How well do first-principles methods describe NaHoS2 (R-3m)?

Volume
- calculated, r2SCAN meta-GGA: 22.26 Å³/atom
- calculated, r2SCAN+rVV10: 21.92 Å³/atom
- expt.: 22.39 Å³/atom (293 K, diffraction)